Computed values

Task: estimate the r2SCAN+rVV10 result for monoclinic I6 Pb2 Sn1 (#12).
Answer: theoretical lowest direct band-gap energy E_dir 2.283 eV

Q: What does DFT (LDA) give for Al4PAs2Sb (P-42m)?
A: The enthalpy of formation is -0.4 eV per atom.

Q: What does WC give for B2 NiAl (#221) (+2% [110] uniaxial strain, lateral dimensions fixed)?
A: The D(E) averaged from about 0.2 eV below to about 0.2 eV above E_F is 0.423 states/eV per atom and the average v_F is 6.923 10⁵ m/s.

Task: estimate the hybrid DFT (HSE06) result for rhombohedral F6 Si1 Zn1 (#148).
Answer: enthalpy of formation -3.0 eV per atom

Q: What does mTASK give for tetragonal Al2 Ga1 N3 (#139) (biaxially strained by -2.4% in the (001) plane, cell otherwise fixed)?
A: The theoretical band gap is 4.4 eV.
When Al2 Ga1 N3 (alloy, P63mc) is measured, the band gap is 4.87 eV (film, optical transmittance and reflectance).

Task: estimate the DFT (r2SCAN) result for cubic Au1 F6 La1 (#225).
Answer: frequency of the lowest Γ-point optical mode (negative values denote imaginary frequencies) -292.2 1/cm

Task: estimate the DFT (r2SCAN) result for cubic Cd1 Rh1 (#198).
Answer: density 10.62 g cm⁻³, mean nearest-neighbour (NN) spacing 2.714 Å, cell parameter a 5.125 Å and average of the 13 shortest interatomic distances from the Cd site 2.940 Å

Task: estimate the SCAN+rVV10 result for RbCs4AuP2 (R-3m).
Answer: electron effective mass 0.48 m0

Q: What does HSE12s+SOC give for wolframite-type ScTaO4 (#13) (uniaxial strain ∥ [010]: -3%)?
A: The volume is 11 Å3/atom.

Task: estimate the DFT-PBEsol result for rhombohedral La1 Sb1 Te1 Y1 (#160).
Answer: Debye temperature derived from elastic moduli 239.6 K

Q: What does hybrid DFT (HSE06) give for rock-salt AlN (biaxially strained by -1.5% in the (111) plane, cell otherwise fixed)?
A: The theoretical lowest direct band-gap energy E_dir is 7.708 eV.
Experiment gives AlN (F-43m) a smallest direct gap of 5.93 eV (film, spectroscopic ellipsometry).

Task: estimate the HISS result for MgZnSSe (R3m) (at 1.5 GPa).
Answer: theoretical band gap 3.3 eV